Computed values

| compound | symmetry | system | measured | method | result |
|---|---|---|---|---|---|
| Al3BAs4 | R3m, No. 160 | (11-20) slab, 5.8-Å-thick slab | - | DFT-LDA | work function Φ 4.83 eV |
| InGa2Sb3 | Imm2, No. 44 | (010) slab, 6.7-Å-thick slab | - | PBE+D3(BJ) | electron affinity 4.48 eV |
| Ga2AsSb | R3m, No. 160 | neutral point defect Sb_Ga (next to 4 As), relative to the pure elements, supercell of 32 atoms | - | GGA-PBEsol | formation energy E_f 1.85 eV |
| HfTi2N2O | I4mm, No. 107 | (110) slab, 4.3-Å-thick slab | - | revPBE | density of states within about 0.2 eV of the Fermi energy 0.525 states/eV per atom |
| rock salt ZnO | - | (001) slab, 10.7-Å-thick slab | ZnO (P63mc): ionisation energy 8 eV (approximate) | PBEsol+D3(BJ) | VBM depth below vacuum 4.85 eV |
| 3R-CaSi2 | R-3m | (11-20) surface, 7.6 Å film | bulk CaSi2 (3-layer polytype, R-3m): band gap 0 eV (metallic, no gap) | GGA-PBEsol | calculated E_gap 0.00 eV |
| ZrTe2 | P-3m1, No. 164 | nanosheet, layer count 1 | - | DFT-LDA | density of states within about 0.2 eV of the Fermi energy 0.343 states/eV per atom |
| MnPSe3 | C2/m, No. 12 | nanosheet, 2 ML | - | rev-vdW-DF2 | density of states within about 0.2 eV of the Fermi energy 0.411 states/eV per atom; spin polarization P close to the Fermi level 50.81 %; largest local magnetic moment (spin contribution) 4.022 μ_B |